First-principles data

Calculations on Mo₂TeBr₅ (C2/m) with r2SCAN+D4 yield a mean atomic volume of 29 A^3/atom.
When Sc2W3O12 (Pbcn) is measured, the volume is 17.89 Å³/atom (diffraction). Calculations on Sc₂W₃O₁₂ (P622) with r2SCAN meta-GGA yield a mean atomic volume of 18 A^3/atom.
With r2SCAN meta-GGA, we obtain for Li2CaC (R-3m) a mean atomic volume of 14 A^3/atom.
With DFT (PBE), we obtain for La₃Co₂Ta₂O₁₂ (P1) a mean atomic volume of 13 A^3/atom.